DFT results

When ordered MnS₀.₂₅Se₀.₂₅Te₀.₅ (R3m, rhombohedral) is calculated with DFT-PBE, the formation enthalpy is -0.21 eV per atom.
We ran DFT-PBEsol on MgMn₄O₈ (R-3m, rhombohedral) (spins alternating (11-20) planes) and found that its mass density is 4.417 g/cc and its average nearest-neighbor distance ⟨d_NN⟩ is 1.921 Å.
When Sc₄Ga₃BN₈ (Pm, monoclinic) is calculated with PET-OMat-S (machine-learned potential), the frequency of the lowest Γ-point optical mode (negative values denote imaginary frequencies) is -531.7 cm-1.
When CoPt₂NiSi₄ (Pm, monoclinic) (-1% uniaxial strain along [001]) is calculated with DFT-PBE, the electronic density of states near the Fermi level (within about 0.2 eV) is 0.271 states/eV per atom, the strain energy per atom is 0.884 meV atom⁻¹ and the axial stress under uniaxial loading (tensile positive) is -2.004 GPa.
We ran HSE06@PBE on ordered KTa₀.₅Nb₀.₅O₃ (Pm, monoclinic) (-4.5% biaxial strain in the (001) plane) and found that its calculated smallest direct gap is 4.580 eV.
We ran DFT-PBEsol on ordered SnS₁.₂₅Se₀.₂₅Te₀.₅ (Cm, monoclinic) (+4.5% biaxial strain in the (010) plane) and found that its volume per atom is 27.5 Å³ per atom.
When RuN (P-62m, hexagonal) is calculated with DFT-PBEsol, the electronic density of states near the Fermi level (within about 0.2 eV) is 0.927 states/eV per atom.
When TaNbMoP₃ (P3m1, trigonal) (+2% biaxial strain in the (0001) plane) is calculated with DFT-PBE, the electronic density of states near the Fermi level (within about 0.2 eV) is 0.365 states/eV per atom.
We ran DFT (LDA) on Al₄GeO₈ (C2/m, monoclinic) and found that its harmonic mean of the directional hole effective masses is 5.127 m_e.
We ran DFT-PBEsol on CuRhAl (Pmmm, orthorhombic) and found that its lattice parameter along the a axis is 2.823 Å, its b lattice parameter is 4.010 Å, its lattice parameter c is 4.164 Å, its mass density is 6.813 g/cc and its average nearest-neighbor distance ⟨d_NN⟩ is 2.473 Å.
We ran DFT (LDA) on Hf₄CN₃ (Pm-3m, cubic) (+1% biaxial strain in the (001) plane) and found that its calculated band-gap energy is 0.00 eV.
We ran DFT-PBEsol on monoclinic LiBO₂ (-0.75% uniaxial strain along [001]) and found that its calculated smallest direct gap is 5.574 eV. In the lab, unstrained LiBO2 (P21/c) shows an optical gap of 7.56 eV (vacuum-UV transmission cutoff).
When HfW4NbC6 (P3m1) (on the lattice of HfTa4NbC6) is calculated with DFT-PBEsol, the average nearest-neighbor distance ⟨d_NN⟩ is 2.212 Å and the mean distance between the tungsten site and the 6 closest atoms is 2.213 Å.
When PbTiO₃ (Amm2, orthorhombic) is calculated with DFT-PBE, the formation enthalpy is -2.29 eV per atom. In the lab, PbTiO3 (macedonite, P4mm) shows a formation enthalpy of -1198.7 kJ/mol (298.15 K).
We ran DFT-PBE on ordered AlP₀.₅As₀.₅ (R3m, rhombohedral) (-2% biaxial strain in the (0001) plane) and found that its harmonic mean of the directional hole effective masses is 0.316 m_e, its strain energy per atom is 9.502 meV atom⁻¹ and its half-trace of the in-plane stress tensor (compression negative) is -3.524 GPa.
When GaB₅N₃P₃ (P3m1, trigonal) is calculated with r2SCAN+D3(BJ), the mass density is 3.675 g/cc, the average nearest-neighbor distance ⟨d_NN⟩ is 1.738 Å, the lattice parameter along the a axis is 2.778 Å, the lattice parameter c is 17.49 Å and the average distance from the Ga site to its first coordination shell is 2.071 Å.